compound & symmetry & system & theory & theoretical direct gap Eg,dir [eV] & lab value \\
\hline
SnHfO₄ & P2₁/c & - & PBE & 2.369 & - \\
La₃TaO₇ & C222₁ & constrained to the Y₃TaO₇ lattice & r2SCAN & 4.180 & unstrained La3TaO7 (orthorhombic weberite, Cmcm): band gap 4.6 eV \\
hexagonal zinc(II) selenide & - & - & PBEsol & 1.288 & band gap 2.8 eV (wurtzite, 0 K, direct) \\
sodium niobium oxide & Amm2 & - & r2SCAN & 3.425 & NaNbO3 (Pbcm): smallest direct gap 4.45 eV (295 K, spectroscopic ellipsometry) \\
AlBN₂ & R3m & under 10 GPa pressure & SCAN & 4.545 & - \\
LiAlW₂O₈ & P2 & - & HSE06@PBE & 4.980 & - \\
SnGe2Te3 & I4/mmm & - & PBE & 0.201 & - \\
InGa3Al2N6 & Cm & +0.75% biaxial strain in the (001) plane & HSE06@PBE & 2.772 & - \\
wurtzite aluminium nitride & P6₃mc & ε_biax = +0.75% in the (0001) plane & GW (G₀W₀@PBEsol) & 5.764 & unstrained AlN (P63mc): band gap 6.0 eV (direct) \\
ZnAl₂SnO₆ & P3̄m1 & - & B3LYP & 0.483 & - \\
Cs2Se3 & Cmc21 & - & HSE06@PBE & 1.658 & - \\
ordered Cs₀.₅Rb₀.₅Cl & P4/mmm & - & RPBE & 5.191 & - \\
SnO2 & Pna21 & - & HSE06@PBE & 3.700 & SnO2 (P42/mnm): band gap 3.6 eV (n-type) \\
ScAlO3 & R3c & at 2.5 GPa & PBEsol & 4.876 & - \\
InGaN2 & P3m1 & -1% uniaxial strain along [0001] & revPBE & 0.390 & In0.5Ga0.5N (alloy, wurtzite, P63mc): band gap 1.75 eV (film, 295 K, optical absorption) \\
CO2 & P42/mnm & at 9 GPa & HSE06@PBE & 3.120 & - \\
W₃S₅Se & Cm & ε_biax = +1% in the (001) plane & PBE+D3(BJ) & 0.991 & - \\
titanium orthosilicate & C2 & ε_biax = +0.5% in the (001) plane & HSEsol & 5.467 & - \\
ordered In₀.₂₅Ga₀.₇₅Se & P3m1 & - & PBE0@PBE & 1.975 & - \\
NaLaZr₂O₆ & P4/mmm & under 4 GPa pressure & HSE06@PBE & 5.265 & - \\
AlB₂P₂As & P3m1 & - & GW (G₀W₀@PBE) & 2.237 & - \\
Cd₅ZnSe₆ & R3 & - & PBE & 0.695 & - \\
LaNbO4 & P-4m2 & at 4 GPa & PW91 & 1.975 & LaNbO4 (monoclinic fergusonite, C2/c) at ambient pressure: band gap 4.35 eV (powder, UV-vis diffuse reflectance) \\
yttrium orthoniobate & P4̄m2 & - & GW (G₀W₀@PBE) & 3.213 & YNbO4 (C2/c): band gap 4.1 eV (powder, absorption edge and luminescence excitation) \\